First-principles data

FeNi5P (space group P4/mmm), neutral P-on-Ni antisite (11-fold site), 28-atom cell
functional: r²SCAN
electronic DOS in a window of about ±0.4 eV centered on the Fermi energy: 0.596 states/eV per atom
spin polarization near EF: -30.59 %
total spin moment ms of the cell: 19.31 Bohr magnetons
maximum local spin moment: 3.381 Bohr magnetons

Bi2Hf3P2Zr (space group P3m1)
functional: SCAN
remark: doubtful: it includes the strain energy of another functional's geometry
formation energy from the elements: -0.94 eV atom⁻¹

WMo2Al8 (space group C2/m), (100) surface, 9.0 Å film
functional: r²SCAN
surface energy per unit area: 2.44 J/m^2

Hf6Ir5Rh (space group P-1), V_Ir (q = 0) (next to 7 Hf and 4 Ir), simulation box of 24 atoms
functional: r²SCAN
electronic DOS in a window of about ±0.4 eV centered on the Fermi energy: 0.460 states/eV per atom

ZnSeF (space group C2), (100) surface, 6.8 Å film
functional: HSEsol
computed minimum direct band gap: 2.897 eV

Cr2N5TiW2 (space group P3m1)
functional: PBEsol
electronic DOS in a window of about ±0.4 eV centered on the Fermi energy: 0.610 states/eV per atom

CdHg4MgS6 (space group Cm)
functional: HSE06
computed Eg: 1.36 eV

RbSbTe2 (space group R3m), neutral F interstitial, 28-atom cell, from the pure elements
functional: mBEEF
remark: doubtful: it includes the strain energy of another functional's geometry
E_form: -2.95 eV

Cu4MnSe4 (space group I-42m), (001) surface, 22.2 Å film
functional: r²SCAN
electronic DOS in a window of about ±0.2 eV centered on the Fermi energy: 0.470 states/eV per atom
spin polarization near EF: 56.28 %
maximum local spin moment: 3.864 Bohr magnetons

CdCu3MgSi (space group P6_3mc)
functional: MACE-MPA-0 (machine-learned potential)
isotropic shear modulus μ (Hill approximation): 48.15 GPa
E_Hill: 123.8 GPa
maximum zone-centre vibrational frequency of the computational cell: 348.0 1/cm
alloy formation enthalpy from the P63/mmc parent compounds Mg2Cu3Si and Cd2Cu3Si: -17.84 meV atom⁻¹
Poisson's ratio νH in the Hill approximation: 0.285
polycrystalline P-wave velocity: 4.895 km/s

CoNa2O4Sn (space group P2/m), Sb_Sn, 1 in every 4 substituted
functional: r²SCAN
remark: doubtful
energy of substitution: 2.00 eV

La3Pd (space group Cmcm), (110) facet, film 11.0 angstroms in thickness
functional: r²SCAN
surface energy per unit area: 0.93 J/m^2

Ag4MgY3 (space group P4/mmm), Sc_Y (site 3 of 3), 1 in every 12 substituted
functional: PBEsol
energy of substitution: 0.22 eV

CoHfSi (space group Pnma), (010) facet, film 5.7 angstroms in thickness
functional: vdW-DF-C09
E_vac − EF: 4.18 eV

Cu2PdPt3Rh3Ti3 (space group P-1)
functional: PBEsol
bulk modulus B: 237 GPa

Ir5Rh (space group Amm2), (110) facet, film 5.8 angstroms in thickness
functional: GAM
electronic DOS in a window of about ±0.2 eV centered on the Fermi energy: 1.327 states/eV per atom

F6InMo (space group R-3), Nb_Mo, 1 in every 4 substituted
functional: r²SCAN
maximum local spin moment: 2.003 Bohr magnetons

Al2AsGaP2 (space group Cm), V_P (q = 0) (next to 2 Al and 2 Ga), 36-atom cell, chemical potentials of the pure elements
functional: HSE06
remark: doubtful: it includes the strain energy of another functional's geometry
E_form: 4.27 eV

CeCo2Ge2 (space group I4/mmm), (100) surface, 4.0 Å film
functional: PBEsol
maximum local spin moment: 0.000 Bohr magnetons

B4HfTi (space group I-4m2), Ag_Ti, 1 in every 9 substituted
functional: r²SCAN+rVV10+SOC
remark: doubtful
energy of substitution: 6.84 eV

P2Ru4Y (space group P4_2/mnm)
functional: LDA
remark: doubtful: it includes the strain energy of another functional's geometry
formation energy from the elements: -0.75 eV atom⁻¹

Po3Ra2Sr (space group P-3m1)
functional: PBEsol
remark: doubtful
electron band mass: 0.35 m0

S8VZr3 (space group R-3m)
functional: r²SCAN+rVV10
mean atomic volume: 22.2 Å3/atom

AsHf2P (space group R3m), V_As (q = 0), simulation box of 52 atoms
functional: PBEsol
electronic DOS in a window of about ±0.4 eV centered on the Fermi energy: 0.264 states/eV per atom

IrPt2Zn (space group Cmmm), neutral Zn-on-Pt antisite, 32-atom cell
functional: PBEsol
electronic DOS in a window of about ±0.4 eV centered on the Fermi energy: 0.692 states/eV per atom

Rh2Si (space group Pnma), (001) facet, film 11.1 angstroms in thickness
functional: HSE06
computed Eg: 0.00 eV

Heusler AlCo2Nb (space group Fm-3m)
functional: mBEEF
remark: doubtful
spin polarization near EF: 91.87 %

BiLaPd6 (space group P4/mmm), V_La (q = 0), simulation box of 32 atoms
functional: HSE03
electronic DOS in a window of about ±0.4 eV centered on the Fermi energy: 0.311 states/eV per atom

Ag3Al4Ba2Sn (space group C222), Ge_Al (site 3 of 3), 1 in every 12 substituted
functional: r²SCAN
unit-cell edge length a: 6.451 Å
b: 6.489 Å
c-axis lattice parameter: 11.57 Å
⟨d⟩ from the doped site to its 5 NNs: 2.868 Å
per-atom volume change ΔV/V0: -0.005 %

Ni2SiO4 (space group Fd-3m)
functional: EV93
maximum local spin moment: 1.607 Bohr magnetons
measured: Ni2SiO4 (Pnma): ordered moment = 2.08 μB (for Ni, 2 K, neutron powder diffraction)

Cd3Se3TeZn (space group R3m), As_Te, 1 in every 4 substituted
functional: PBEsol
energy of substitution: 1.41 eV

Bi2SSb2Te5 (space group Cm)
functional: r²SCAN+D3(BJ)
formation energy from the elements: -0.23 eV atom⁻¹